Cd$_{3}$SeTe$_{2}$ in P3m1, trigonal, under 3 GPa pressure / LDA / volume 29.5 Å³ per atom
BeCd$_{3}$S$_{2}$Se$_{2}$ in P3m1, trigonal, +1% (11$\bar{2}$0) biaxial strain / HSE06@PBE / calculated smallest direct gap 1.676 eV
Cd$_{2}$ZnS$_{3}$ in P3m1, trigonal / LDA (VWN) / calculated smallest direct gap 1.012 eV
AlLuO$_{3}$ in P3m1, trigonal / PBE (remark: without LO-TO splitting) / highest zone-center phonon 767 cm⁻¹
ZrSSe in P-3m1 / PBE+D3(BJ) / lattice constant a 3.683 Å / lattice constant c 11.77 Å / density 4.859 g/cm³ / mean distance to the nearest neighbour 2.621 Å
CdZn$_{3}$F$_{8}$ in C2/m, monoclinic / PET-MAD-S 1.6 (machine-learned potential) / lowest optical phonon at the zone centre (negative if imaginary) 51.38 cm⁻¹
Ga$_{4}$PAs$_{3}$ in P3m1, trigonal / HSE06@PBE / calculated band gap 1.18 eV; vs lab value: Ga4PAs3 (alloy, F-43m): band gap 1.72 eV (film, photoluminescence)
cubic boron arsenide in F$\bar{4}$3m, cubic, applied [001]–[110] shear of +3.38% / PBEsol / energy relative to the unstrained cell 7.231 meV/atom / shear stress 5.027 GPa